DFT results

| Crystal | Space group | System | Theory | Calculated lowest direct bandgap [eV] | measured |
|---|---|---|---|---|---|
| Na₆AsPSe₈ | P4̄ | under biaxial strain of -1.5% in the (001) plane | DFT-PBEsol | 0.540 | - |
| Sn₃SSe₅ | - | isolated sheet, +2% equibiaxial in-plane strain | GLLB-SC | 1.766 | - |
| CdSnO₂ | P4/nmm | P = 2 GPa | WC | 1.288 | - |
| cubic perovskite CaTiO₃ | - | - | DFT-PBE | 2.352 | CaTiO3 (orthorhombic perovskite, Pnma): smallest direct gap = 3.5 eV (Gamma-Gamma, approximate) |
| MgHgZnTe₃ | P3m1 | constrained to the CdHgZnTe₃ lattice | DFT-r2SCAN | 0.711 | - |
| AlBN2 | Imm2 | - | DFT-HSE06 | 3.998 | - |
| CrO₃ | Ama2 | +0.75% strain applied along the [001] axis | DFT-PBEsol | 2.011 | unstrained CrO3 (Ama2): optical gap = 2.0 eV |
| ferroelectric LiNbO₃ | R3c | - | HSE06@PBE | 5.501 | smallest direct gap = 4.12 eV (optical absorption) |
| RbLaS₂ | R3̄m | +2.4% equibiaxial strain in (101̄0), other strain components zero | HSE06@PBE | 3.872 | - |
| SnSi3O8 | R3m | - | HSE06@PBE | 5.229 | - |
| ordered Si₀.₅Ge₀.₅ | Cm | [010], [001] shear strain component = +4.5% | HSE06@PBE | 1.435 | - |
| zinc-blende BeO | - | - | LDA (VWN) | 7.383 | BeO (wurtzite, P63mc): band gap = 10.6 eV |
| BeCd₂ZnSe₄ | Pm | - | PBE0@PBE | 2.520 | - |
| ordered Rb₀.₅Na₀.₅HO | Pm | +3% equibiaxial strain in (001), other strain components zero | GW (G₀W₀@PBE) | 5.207 | - |
| m-HfO₂ | - | under biaxial strain of -0.75% in the (001) plane | rSCAN | 4.690 | unstrained HfO2 (monoclinic, P21/c): smallest direct gap = 5.61 eV (powder, 300 K, diffuse reflectance) |
| ordered Mg₀.₂₅Zn₀.₇₅O | Cm | - | HSE06@PBE | 3.129 | Mg0.25Zn0.75O (alloy, wurtzite, P63mc): band gap = 3.8 eV (film, 300 K, optical absorption) |
| ordered Ge₀.₂₅Si₀.₇₅O₂ | C2 | +1.6% equibiaxial strain in (001), other strain components zero | DFT-HSE06 | 6.896 | - |
| YScGa₂O₆ | R3 | constrained to the YScAl₂O₆ lattice | DFT-PBEsol | 3.860 | - |
| ordered Sn₀.₅Ge₀.₅O₂ | P4̄2₁m | - | DFT-r2SCAN | 1.730 | - |
| ordered Ge₀.₂₅Si₀.₇₅C | Cm | - | DFT-r2SCAN | 3.177 | - |
| SnWO5 | Pm | +1% biaxial strain in the (001) plane, other dimensions held | DFT-PBE | 0.817 | - |
| Ti2N2O | Cmc21 | - | GLLB-SC | 3.892 | - |
| BN | P6̄m2 | - | DFT-PBE | 4.442 | BN (hexagonal (layered), P63/mmc): smallest direct gap = 6.42 eV (film, 300 K, photocurrent excitation spectroscopy) |
| rhombohedral perovskite CsGeI₃ | - | under biaxial strain of -1% in the (112̄0) plane | HSE06@PBE | 0.980 | unstrained CsGeI3 (R3m): band gap = 1.6 eV |
| ordered W₀.₂₅Mo₀.₇₅S₂ | Imm2 | under biaxial strain of +1.6% in the (010) plane | TPSS | 1.296 | - |
| ordered Cd₀.₅Zn₀.₅Te | P3m1 | - | DFT-PBEsol | 0.711 | - |
| Mg3Zn3Al4N8 | C2 | +3% uniaxial strain along [010], other dimensions held | DFT (LDA) | 1.953 | - |
| GeSi₂ | P3̄m1 | - | DFT (LDA) | 0.980 | - |
| BaTaSbO6 | F-43m | - | GW (G₀W₀@PBE) | 4.433 | - |
| cotunnite-type BaI₂ | - | - | PBE+D3(BJ) | 3.295 | - |
| In₃GaAl₂N₆ | P3m1 | - | PBE0@PBE | 2.046 | - |
| Ga4As3P | Cm | - | DFT-PBEsol | 0.700 | Ga4As3P (alloy, F-43m): band gap = 1.72 eV (film, photoluminescence) |